DFT results

monoclinic O9 S2 Sb2 (C2/c, no. 15) / r²SCAN / volume: 13.8 Å³ per atom [experiment: O9 S2 Sb2 (P41212): volume = 14.23 Å³/atom (diffraction)]
trigonal C6 Hf1 N3 Sc6 Ta2 (P3̄1m, no. 162) / r²SCAN / volume: 11.8 Å³ per atom
rhombohedral Ca7 O6 S1 (R3̄, no. 148) / r²SCAN / volume: 15.1 Å³ per atom
tetragonal Ba4 O12 Ti1 Zr3 (I4mm, no. 107) / HSE / volume: 14.2 Å³ per atom
triclinic K1 P3 (P1, no. 1) / LAK / volume: 28.4 Å³ per atom
orthorhombic F5 In1 Zr1 (Cmce, no. 64) / r²SCAN / volume: 15.1 Å³ per atom
rhombohedral Al3 Na3 Ni2 Si14 (R3̄m, no. 166) / HSE / volume: 19.1 Å³ per atom
HfTa4WGa4 (P4/m) / r2SCAN+rVV10 / volume: 16.4 Å³ per atom